## Lu₃NbO₇ (space group Cmcm)
HSE06@PBE results
theoretical band-gap energy: 4.83 eV
lab value: Lu3NbO7 (alloy, Fm-3m): band gap = 3.8 eV (absorption edge in optical transmission)

## cotunnite-type barium dichloride(001) slab, 14.0 Å thin film
r²SCAN results
CBM depth below vacuum: 1.17 eV

## C₂SiTa(112̄0) slab (space group R3m), 6.4 Å thin film
rev-vdW-DF2 results
CBM depth below vacuum: 4.30 eV

## monoclinic digallium triselenide(010) slab, 11.7 Å thin film
PET-OMAD-S (machine-learned potential) results
surface energy σ: 0.36 J/m^2

## CoS₂ (cobalt disulphide) (space group Pa3̄), (001)-oriented surface, 5.4 Å thin film
MACE-MPA-0 (machine-learned potential) results
surface energy σ: 0.48 J/m^2

## Cl₅K₄Na(001) slab (space group I4/m), 12.3 Å thin film
PBE+D3 results
CBM depth below vacuum: 1.23 eV

## 4H-PbI2 (space group P63mc), sheet, 2 layers
r2SCAN+D3(BJ) results
cleaving energy: 0.17 J/m^2

## MnB2 (space group P6/mmm), neutral B vacancy, 24-atom cell
revTPSS results
density of electronic states g(E) within roughly 0.4 eV on either side of the Fermi level: 0.300 states/eV per atom
total magnetization of the cell: 0.000 μ_B
largest local spin magnetic moment μ_spin: 2.179 μ_B

## sanmartinite (zinc tungsten oxide), (001)-oriented surface, 10.0 Å thin film
GGA-PBE results
E_vac − E_VBM: 7.74 eV

## Cd₃S₂Te (space group P3m1), neutral tellurium vacancy (V_Te), biaxially strained by -3% in the (0001) plane (ordered-cell indices), supercell of 24 atoms, chemical potentials of the pure elements
GGA-PBE results
remark: doubtful: it includes the strain energy of another functional's geometry
defect formation enthalpy ΔHf: 0.09 eV

## HfNi4As2 (space group P42/mnm), neutral Hf-on-Ni antisite, 28-atom cell
GGA-PBEsol results
density of electronic states g(E) within roughly 0.4 eV on either side of the Fermi level: 0.627 states/eV per atom

## FeMoSi₂(100) slab (space group P2₁), 14.0 Å thin film
PW91 results
remark: doubtful: it includes the strain energy of another functional's geometry
surface energy σ: 2.57 J/m^2